We ran HSE06 fit to orders, Monte Carlo on Fe11O12 (iron oxide) (P-1) (remark: classical, and 404 K with the quantum factor) and found that its Néel temperature from HSE06 energy mapping is 275 K.

We ran HSE06 fit to orders, Monte Carlo on HoFeO3 (holmium iron oxide) (Pnma) (remark: classical, and 680 K with the quantum factor) and found that its Néel temperature from HSE06 energy mapping is 486 K. In the lab, it shows a Néel temperature of 639 K (orthoferrite).

When SrBiFeTiO6 (Pc) (transition: Néel) is calculated with HSE06 fit to orders, Monte Carlo, the Néel temperature from HSE06 energy mapping is 285 K.

When Bi2FeO6 (bismuth iron oxide) (C2/c) (transition: Néel) is calculated with HSE06 fit to orders, Monte Carlo, the Néel temperature from HSE06 energy mapping is 17 K.

When Ruddlesden-Popper Sr3Fe2O6 (I4/mmm) is calculated with HSE06 fit to orders, Monte Carlo (remark: classical, and 453 K with the quantum factor), the Néel temperature from HSE06 energy mapping is 324 K.

When Ba3FeNb2O9 (barium iron niobium oxide) (P-3m1) is calculated with HSE06 fit to orders, Monte Carlo (remark: classical, and 6.2 K with the quantum factor), the Néel temperature from HSE06 energy mapping is 4 K.

When orthorhombic GdAlO3 (transition: Néel) is calculated with HSE06 fit to orders, Monte Carlo, the Néel temperature from HSE06 energy mapping is 5 K. When it is measured, the Néel temperature is 3.87 K.

We ran HSE06 fit to orders, Monte Carlo on angelellite (Fe4O3(AsO4)2) (P-1) (transition: Néel) and found that its Néel temperature from HSE06 energy mapping is 71 K.